Ni6AuIn3Sn2 (Pmm2), Ga substituting for Sn (site 1 of 2), 1 in 4 by mBEEF (remark: doubtful: it includes the strain energy of another functional's geometry) → substitution energy -0.05 eV
V₂W₅ (C2/m), (001) facet, 6.9 Å slab by HISS → calculated band gap 0.00 eV
LaCo₅P₃ (Cmcm) by HSE06 → density of states within about 0.4 eV of the Fermi level 0.377 states/eV per atom
tetragonal YNbO4 (I41/a) by HSE06 → calculated smallest direct gap 5.744 eV [measured: YNbO4 (monoclinic fergusonite, C2/c): band gap = 4.55 eV (powder, UV-vis diffuse reflectance)]
CaNi₂SiAs (I4mm) by r2SCAN+rVV10 (remark: doubtful: it includes the strain energy of another functional's geometry) → formation energy -0.72 eV/atom
MoMnFeAl (P4mm), V substituting for Mn, 1 in 8 by PBEsol → density of states within about 0.4 eV of the Fermi level 0.732 states/eV per atom
Y2RhNiAl, (100) film, about 8 Å thick (on the ordered crystal's own axes), with In for the outermost Al by PBEsol → work function 3.71 eV
LaYCo2 (Amm2), neutral Y-on-La antisite, 28-atom cell, from the pure elements by PBEsol → formation energy -0.31 eV
Au3Ga2Al, (001) film, about 10 Å thick ({001} on the underlying tetragonal axes) by r2SCAN (remark: doubtful) → density of states within about 0.2 eV of the Fermi level 0.246 states/eV per atom
MgTiPdIn (P4mm), Ge on the In site (Ge_In), sublattice concentration 1/8 by optPBE-vdW → density of states within about 0.4 eV of the Fermi level 0.814 states/eV per atom
RhNiAl2 (Fm-3m), (110) surface, 12.4 Å film by r2SCAN → work function 4.90 eV
RbScTe₂ (P6₃/mmc) by MACE-MPA-0+D3(BJ) (machine-learned potential) → volume 33.1 Å³/atom
Ba₄Hf₂ZrTiS₁₂ (I4mm) by SevenNet-l3i5 (machine-learned potential) → formation energy -1.77 eV/atom
Au₃CuGa₂ (Pmmn) by PBEsol → density of states within about 0.4 eV of the Fermi level 0.321 states/eV per atom
ScSb₅Se₆Te₃ (Cm), 2D sheet, 1-layer slab by HISS → calculated smallest direct gap 1.553 eV
Hf2NiSi2 (C2/m), neutral Ni vacancy, 30-atom cell by EV93 (remark: doubtful: the average over energy may be far from the value at the Fermi level itself, and can even change the other way) → density of states within about 0.4 eV of the Fermi level 0.478 states/eV per atom